Simulation summary

Calculations on Ag3Zn3Pb2 (Pmm2) (lattice parameters set to Ag3Zn3Sn2 values) with r²SCAN+SOC yield a density of electronic states g(E) within roughly 0.2 eV on either side of the Fermi level of 0.287 states/eV per atom. With PET-MAD-S 1.6 (machine-learned potential), we obtain for WRuSi4 (C2/m) a volume per atom of 13.2 Å³ per atom. With MACE-MPA-0 (machine-learned potential), we obtain for SnSi5C6 (R3) (ε_biax = +1.6% in the (0001) plane, all other strains zero) an E(ε) − E(0) of 8.861 meV per atom and an average in-plane normal stress (+ tensile, − compressive) of 7.412 GPa. Calculations on N-phase sodium niobate with DFT-PBE yield a theoretical band gap of 2.61 eV. In the lab, NaNbO3 (Pbcm) shows an optical gap of 3.5 eV (at an unstated temperature, by electron energy-loss spectroscopy, on a polycrystal). Calculations on Ga2Al2Se3S (P3m1) (at 1.5 GPa) with PBE+D3(BJ) yield a softest optical mode frequency at q = 0 (negative if unstable) of 18.63 cm^-1. With optB88-vdW, we obtain for CdZnNb2S7 (C2) a theoretical minimum vertical band gap of 0.707 eV. With DFT-PBE, we obtain for BaAl2SnO6 (R3) a crystal density of 5.757 g cm⁻³, a mean nearest-neighbor separation of 2.002 Å, an a-axis length of 5.378 Å, a length of lattice vector c of 14.02 Å and an avg. NN distance at the Ba site (6 neighbors) of 2.658 Å. With PBE+D4, we obtain for InAl2PAs2 (Imm2) an electron band mass of 0.09 m_0. With DFT-HSE06, we obtain for a two-dimensional structure of MoS2 (molybdenum disulfide) a valence band maximum below the vacuum level of 6.42 eV. Calculations on a two-dimensional structure of TaWSe4 (+0.75% in-plane biaxial strain) with DFT-PBEsol yield a theoretical band gap of 0.00 eV. Calculations on ordered Mg0.5Zn0.5O (R-3m) (uniaxial [0001] strain of +1.5%) with MACE-MPA-0 (machine-learned potential) yield an E(ε) − E(0) of 1.781 meV per atom and an applied uniaxial stress (σ > 0 for tension) of 3.858 GPa. Calculations on sphalerite (zinc sulfide) ((001) biaxial strain, ε = +3%) with r²SCAN+D3(BJ) (remark: without LO-TO splitting) yield a highest-frequency Γ mode without LO–TO splitting of 274 cm^-1. As measured, unstrained ZnS (F-43m) has a highest zone-centre phonon of 277 cm⁻¹ (Raman scattering at room temperature).